{"compound": "Bi2TiAlO6", "space_group": "I4mm", "method": "r2SCAN", "calculated VBM–CBM gap [eV]": 0.00}
{"compound": "β-Si3N4", "space_group": "#176", "system": "(0001) slab, 7.3 Å film", "method": "HSE06@PBE", "calculated VBM–CBM gap [eV]": 3.26, "experiment": "bulk Si3N4 (cubic spinel, Fd-3m): band gap = 4.8 eV (powder, soft X-ray absorption and emission spectroscopy)"}